With PET-MAD-S 1.6 (machine-learned potential), we obtain for As₂Ga₃Sb [#156] (biaxially strained by -1% in the (0001) plane) an energy relative to the unstrained cell of 2.047 meV/atom and a mean in-plane stress, positive in tension of -1.354 GPa.
Calculations on N₁₁Na₃V₆ [#100] (external pressure of 4 GPa) with r²SCAN yield a mean electron effective mass of 1.65 electron masses.
Calculations on NaLaTe2 [R-3m] with DFT-LDA yield a hole mass (harmonic mean over directions) of 0.670 m_e.
Calculations on S₂Se₈Sn₄Ti [#156] with r²SCAN (remark: doubtful: it includes the strain energy of another functional's geometry) yield a formation energy of -0.6 eV per atom.
Calculations on Sn2S2SeTe [P3m1] (-1% biaxial strain in the (0001) plane) with PBE+D3(BJ) yield a lattice constant a of 3.761 Å, a lattice constant c of 12.16 Å, a density of 5.665 g/cm³, a mean distance to the nearest neighbour of 2.682 Å, a shortest distance from S to its first shell of neighbours of 2.609 Å and a longest distance from S to its first shell of neighbours of 2.613 Å.
Experiment gives BaO3Ti (P4mm) a volume of 12.81 Å³/atom (298 K, diffraction). With PET-OMat-S+D3(BJ) (machine-learned potential), we obtain for tetragonal BaO₃Ti a volume of 13 Å³ per atom.
With PBE+D3(BJ), we obtain for STe₂Y₂ [#166] an elastic constant C33 of 53.08 GPa, an elastic constant C44 of 16.29 GPa, a Poisson's ratio (Hill average) of 0.218, a longitudinal speed of sound in a polycrystal of 3.390 km/s, a transverse speed of sound in a polycrystal of 2.035 km/s and an elastic Debye temperature of 218.5 K.
With DFT-LDA, we obtain for AlInPSb [#160] (remark: without LO-TO splitting) a highest zone-center phonon frequency of 417 cm⁻¹.
With rev-vdW-DF2, we obtain for SSe₃Sn₄ [#6] (ε_[001] = +2%, uniaxial) (remark: doubtful) a mean electron effective mass of 0.23 electron masses.
Measurements on Fe (Im-3m) find a volume of 11.84 Å³/atom (diffraction). Calculations on Fe [#139] with r²SCAN yield a volume of 11 Å³ per atom.
With DFT-LDA, we obtain for HfO₆Sn₂Ti [#225] a mean electron effective mass of 0.24 electron masses.
With PBE+D3(BJ), we obtain for InGaSe2 [P-3m1] (+2.4% biaxial strain in the (0001) plane, other dimensions held) a mean distance to the nearest neighbour of 2.596 Å, a shortest distance from Ga to its first shell of neighbours of 2.549 Å and a longest distance from Ga to its first shell of neighbours of 2.635 Å.